Calculated properties

HSE03 gives a (100) film of TaAsP (about 12 Å thick (on the ordered crystal's own axes)) a computed Eg of 0.00 eV. r²SCAN predicts that an atomically thin sheet of TaSnSeS3 has a workfunction of 5.42 eV. EAM (force field) gives the (11-20) surface of AlCu in P-6m2 (5.5 Å film) a specific surface energy of 1.42 J/m². GGA-PBE predicts that NbV2Si6 (001) in C222 (6.5 Å film) has a workfunction of 4.20 eV. DFT-LDA predicts that wurtzite indium antimonide (11-20) in P63mc (9.2 Å film) has a CBM depth below vacuum of 3.79 eV. As measured, InSb (F-43m) has an electron affinity of 4.59 eV (300 K). GGA-PBE predicts that Ta4NbC5 in R-3m has a formation energy of -0.64 eV per atom. r²SCAN gives half-Heusler YNiBi in F-43m a computed maximum bandgap in the neighbourhood of the Fermi energy of 0.295 eV and a computed E_gap (HOMO-LUMO) of 0.295 eV. vdW-DF-cx gives an atomically thin sheet of α-germanium monosulfide (1 layer) an ionization potential (IP) of 5.02 eV. In experiments on GeS (orthorhombic (GeS-type, Pnma)), the ionisation energy is 5.7 eV (photoemission). PBE+D3(BJ) gives substitutional As on the Se site (As_Se) in skippenite (Bi2Se2Te) in R-3m (25% As) a lattice parameter a of 4.187 Å, a mean dopant–neighbour distance over the 3 closest atoms of 2.823 Å and a per-atom volume change ΔV/V0 of -2.263 %. GGA-PBE predicts that an atomically thin sheet of GeSc2Te4 has a computed maximum bandgap in the neighbourhood of the Fermi energy of 0.800 eV and a computed E_gap (HOMO-LUMO) of 0.800 eV. DFT-LDA predicts that substitutional Sn on the In site (Sn_In) (3-fold site) in In2NAs in R3m (12.5% Sn) has a density of electronic states g(E) within roughly 0.4 eV on either side of the Fermi level of 0.234 states/eV per atom. GGA-PBEsol predicts that MgPb (100) in Pmma (16.0 Å film) has a specific surface energy of 0.45 J/m².